Calculated properties

* KBiSn$_2$O$_6$ in #38, +1% uniaxial strain along [010]: GGA-PBE volume 14.3 Å³/atom
* zinc selenide in #136: PET-OMat-S (machine-learned potential) bulk modulus 52 GPa; vs experiment: ZnSe (zincblende, F-43m): bulk modulus = 62 GPa (ultrasonic)
* MgZrTiO$_5$ in #38: DFT-LDA (remark: doubtful) mean electron mass 2.83 m_e
* ThCoGa4 in Cmcm, -1.5% uniaxial strain along [001]: GGA-PBEsol volume 17.2 Å³/atom
* Co$_2$Cu$_2$InTl in #187: GGA-PBE volume 15.1 Å³/atom
* ordered Ta$_{0.25}$Nb$_{0.75}$P in #166: GGA-PBE calculated band gap 0.00 eV
* Ba$_2$LaTaO$_6$ in #12: TPSS (remark: doubtful) hole mass (harmonic mean over directions) 1.545 m_e
* Pb2MnN2 in I4/mmm: rev-vdW-DF2 (remark: doubtful) spin polarisation near the Fermi level 64.85 %
* ScIrSi$_3$ in #107: SevenNet-0 (machine-learned potential) volume 16.1 Å³/atom
* Zr$_2$N$_2$O in #139: r²SCAN volume 17.8 Å³/atom
* Li2ZnCdP2 in P-4m2, +1% uniaxial strain along [100]: GGA-PBE energy relative to the unstrained cell 0.523 meV/atom, uniaxial stress, positive in tension 1.023 GPa
* SnGeSi in #156, +2.4% uniaxial strain along [0001]: r²SCAN lattice constant a 4.154 Å, lattice constant c 10.49 Å, density 4.646 g/cm³, mean distance to the nearest neighbour 2.544 Å, shortest distance from Ge to its first shell of neighbours 2.493 Å, longest distance from Ge to its first shell of neighbours 2.601 Å
* InGa$_5$P$_3$As$_3$ in #6, -3% uniaxial strain along [100]: GGA-PBEsol hole mass (harmonic mean over directions) 0.144 m_e, energy relative to the unstrained cell 7.328 meV/atom, uniaxial stress, positive in tension -3.438 GPa
* ice VIII (water) in #141, +1% biaxial strain in the (001) plane: PBE+D3(BJ) lattice constant a 4.747 Å, lattice constant c 6.741 Å, density 1.575 g/cm³, mean distance to the nearest neighbour 0.990 Å, strain normal to the (001) plane -0.387 %; vs experiment: unstrained H2O (ice VIII, I41/amd): a = 4.8, c = 6.99 Å (110 K), density = 1.49 g/cm³ (110 K, data reduced to 1 atm)
* PtFeCo$_3$Ni$_3$ in #99, -1% biaxial strain in the (001) plane: GGA-PBE strain normal to the (001) plane 1.217 %
* SnSi5 in P3m1: PET-MAD-S 1.6 (machine-learned potential) volume 22.4 Å³/atom
* ordered Si$_{0.5}$Ge$_{0.5}$ in #44, +2% biaxial strain in the (001) plane: GGA-PBE lattice constant a 4.032 Å, lattice constant b 13.31 Å, lattice constant c 6.788 Å, density 3.672 g/cm³, mean distance to the nearest neighbour 2.428 Å, shortest distance from Si to its first shell of neighbours 2.421 Å
* ScInO$_3$ in #148, -1% biaxial strain in the (0001) plane: MACE-MPA-0 (machine-learned potential) volume 13.4 Å³/atom
* InC in Fm-3m: r²SCAN (remark: without LO-TO splitting) top optical phonon 350 cm-1
* Sn2NTe in Pmm2: DFT-LDA (remark: doubtful) mean Fermi velocity 6.916 10⁵ m/s
* Ba2ZrPbO6 in Fm-3m: r²SCAN+rVV10 mean electron mass 0.37 m_e
* Ba$_2$PbSnO$_6$ in #123: DFT-LDA (remark: doubtful: it includes the strain energy of another functional's geometry) energy of formation -2.28 eV/atom
* BiRuSc$_2$O$_6$ in #146: GGA-PBE volume 12.8 Å³/atom
* GeSi$_2$ in #8, +0.75% uniaxial strain along [001]: GFN1-xTB (tight binding) energy relative to the unstrained cell 0.343 meV/atom, uniaxial stress, positive in tension 0.657 GPa
* lanthanum niobate in #115, at 8 GPa: GGA-PBE volume 12.2 Å³/atom; vs experiment: LaNbO4 (C2/c) at ambient pressure: volume = 13.85 Å³/atom (diffraction)
* Al$_3$P$_2$As in #156: HSE06+D3(BJ) calculated band gap 2.03 eV
* MnFeCo$_2$Ni$_4$ in #25, +4.5% shear strain between [010] and [001]: optB86b-vdW density of states within about 0.2 eV of the Fermi level 0.989 states/eV per atom, spin polarisation near the Fermi level -9.90 %, largest spin moment on one atom 2.972 μB
* Hg$_2$Sb$_2$Te$_5$ in #164, -2% biaxial strain in the (0001) plane: PBE+D3(BJ) calculated band gap 0.00 eV
* Pd$_2$Ni$_5$ in #166, no spin: r²SCAN (remark: doubtful: the average over energy may be far from the value at the Fermi level itself, and can even change the other way) density of states within about 0.4 eV of the Fermi level 1.941 states/eV per atom
* Ta$_3$VO$_{10}$ in #6, +1.5% biaxial strain in the (100) plane: PET-MAD-S 1.6 (machine-learned potential) lowest optical phonon at the zone centre (negative if imaginary) -191.3 cm⁻¹
* ordered TiGe$_{0.5}$Si$_{1.5}$ in #13, +2% biaxial strain in the (001) plane: PET-OMAD-S (machine-learned potential) volume 14.7 Å³/atom
* In$_2$Al$_4$As$_4$BiP in #156, at 3 GPa: r²SCAN volume 24.4 Å³/atom